DFT results

r2SCAN gives Os$_{2}$TaSc in Fm$\bar{3}$m a shear modulus of elasticity of 136 GPa and an elastic modulus of 345 GPa. r2SCANh gives Ti$_{2}$MnNi$_{5}$O$_{12}$ in R3 a volume per atom of 10 Å³/atom. Boltzmann equation in r2SCAN gives CuNi$_{4}$Ti$_{4}$ScGe$_{5}$ in I$\bar{4}$ (temperature: 300) a r²SCAN-calculated mean κ$_{ph}$ at room temperature of 15.6 W/mK, a κ$_{lat}$ along the lowest-conductivity axis (T = 300 K, BTE, r²SCAN) of 15.20 W/mK, a ratio of maximum to minimum directional lattice thermal conductivity at room temperature from the Boltzmann transport equation with the r2SCAN functional of 1.08, a mean relative spectral width of the phonon modes at room temperature from Boltzmann transport theory at the r²SCAN level of 0.37 % and a proportion of κ$_{L}$ due to wave-like phonon tunnelling at room temperature (Boltzmann equation, r2SCAN) of 1.83 %. r2SCAN+rVV10 predicts that BiTlS$_{2}$ in R$\bar{3}$m has a volume per atom of 27 Å³/atom. In experiments on BiTlS2 (R-3m), the volume is 26.59 Å³/atom (295 K, diffraction). r2SCAN predicts that RhYTe in F$\bar{4}$3m has a shear modulus of elasticity of 49 GPa and an elastic modulus of 127 GPa. HSE06 gives AgCsSiTe$_{3}$ in P2$_{1}$3 a computed minimum direct band gap of 2.18 eV. r2SCAN+U gives SnNiGe$_{2}$O$_{7}$ in P1 a bulk modulus B$_{0}$ of 113 GPa. r2SCAN gives Ti$_{2}$Zr$_{2}$LaBa$_{3}$N$_{8}$ in Cm a ρ$_{calc}$ of 5.90 g cm⁻³, an energy relative to competing phases of 65 meV atom⁻¹, a crystal binding energy relative to isolated atoms of 5.84 eV/atom and a density of states at the Fermi level of 0.27 per eV per atom. Boltzmann equation in r2SCAN predicts that ordered Mg$_{0.5}$Cd$_{0.5}$S in P$\bar{4}$m2 has a proportion of κ$_{L}$ due to wave-like phonon tunnelling at room temperature (Boltzmann equation, r2SCAN) of 0.83 %, a lattice thermal conductivity anisotropy κ$_{max}$/κ$_{min}$ at room temperature (r2SCAN) of 1.3, a smallest principal value of the lattice thermal conductivity tensor at room temperature calculated with the r²SCAN functional of 9.74 W/mK, a mean fractional phonon linewidth ⟨Γ/ω⟩ at room temperature from r²SCAN of 1.3 % and an average κ$_{L}$ at room temperature (BTE, r2SCAN) of 11.96 W/mK. a fit to the RPA's screening (on r2SCAN's bands) gives Hg$_{2}$GeSe$_{4}$ in P$\bar{4}$2m an inverse screening radius of 1.19 Å⁻¹. r2SCAN predicts that SnAlPO$_{6}$ in P312 has a total (electronic + ionic) dielectric constant of 12. HSE06 predicts that AlSbO$_{4}$ in Cmmm (temperature: 300) has a lattice thermal conductivity along the c axis at room temperature (BTE, HSE06) of 58.04 W/mK. r2SCAN+U gives V$_{3}$HfMg$_{9}$O$_{14}$ in Pm an average sound velocity v$_{m}$ of 5.21 km s⁻¹, a max. P-wave velocity V$_{P}$ over all directions of 8.53 km s⁻¹, a slowest speed of sound in any crystal direction of 4.15 km s⁻¹, a polycrystalline acoustic impedance of 37.1 MRayl and an amorphous limit of the lattice thermal conductivity at room temperature from the Cahill model of 1.53 W/mK. r2SCAN gives the Ta$_{2}$ZrMg$_{2}$O$_{9}$(10$\bar{1}$4) surface in R$\bar{3}$c an ionisation energy of 6.9 eV. r2SCAN predicts that Nb$_{2}$Ba$_{5}$O$_{9}$ in P6$_{3}$/mmc has a net magnetization of 0.0 μB/atom. r2SCAN gives YAl7N8 in P3m1 (remark: without LO-TO splitting) a highest-frequency Γ mode without LO–TO splitting of 779 1/cm. r2SCAN+rVV10 gives the ordered Cs$_{2}$Hg$_{0.5}$Cd$_{0.5}$Sn(001) surface in P$\bar{1}$ an ionisation energy of 1.5 eV. r2SCAN predicts that W$_{2}$Ta in Fmmm has a ρ$_{calc}$ of 18.44 g cm⁻³, an energy relative to competing phases of 51 meV atom⁻¹, a crystal binding energy relative to isolated atoms of 8.03 eV/atom and a density of states at the Fermi level of 0.41 per eV per atom. Boltzmann equation in r2SCAN, with Rb's mass set to 204.4 predicts that Rb2ZnSiTe4 in I-42m (temperature: 300, mass of: Rb, mass: 204.4) has a directionally averaged κ$_{L}$ at room temperature from the r2SCAN phonon BTE with one element's mass altered of 0.89 W/mK, a phonon thermal conductivity κ$_{ph}$ in the highest-κ direction at room temperature, from the Boltzmann equation with r2SCAN and a modified mass for one element of 1.60 W/mK, a κ$_{lat}$ along the lowest-conductivity axis (T = 300 K, BTE, r²SCAN, mass of one atomic species changed) of 0.54 W/mK, a ratio of maximum to minimum directional lattice thermal conductivity at room temperature from the Boltzmann transport equation with r2SCAN and an altered atomic mass for one element of 2.98, a r2SCAN BTE isotope-pure κ$_{ph}$ at room temperature, averaged over directions, with one element assigned a different mass of 0.92 W/mK and a mean phonon Γ/ω at room temperature (r2SCAN BTE, atomic mass of one species altered) of 2.69 %. r2SCAN, of the electrons alone, at long wavelengths gives Sr3CaB8O16 in P2 a Δn of 0.139 and a refraction index of 1.631. r2SCAN+rVV10 gives Cd$_{3}$Hg$_{3}$CsGeAs$_{3}$Se$_{12}$ in R3 (temperature: 300) a r2SCAN Boltzmann-transport lattice thermal conductivity κ$_{l}$ along the best-conducting direction at room temperature of 0.55 W/mK, a κ$_{L}$ (avg., isotopically pure, 300 K, r2SCAN-BTE) of 0.52 W/mK, a four-phonon scattering rate of heat-carrying phonons normalized to their total rate at room temperature (Boltzmann equation, r2SCAN functional) of 17.0 %, a Λ at κ$_{cum}$/κ$_{L}$ = 0.5 (r2SCAN phonon BTE, 300 K) of 17.5 nm, an a-axis lattice thermal conductivity at room temperature (r2SCAN, phonon BTE) of 0.50 W/mK and a BTE-calculated b-direction phonon thermal conductivity κ$_{ph}$ at room temperature in r2SCAN of 0.50 W/mK. PBE0 predicts that SrCa5O6 in C2/m has a volume per atom of 14 Å³/atom. G0W0@r2SCAN predicts that ordered Mg$_{0.5}$Zn$_{0.5}$AlSbTe in Pmn2$_{1}$ has a computed direct–fundamental quasiparticle gap difference (G₀W₀, electron–hole interaction neglected) of 0.00 eV. r2SCAN gives La$_{2}$Se$_{3}$O$_{9}$ in P$\bar{1}$ a formation energy from the elements of -2.0 eV/atom. Measurements on La2Se3O9 (Pnma) find a formation enthalpy of -2852.2 kJ/mol (298 K).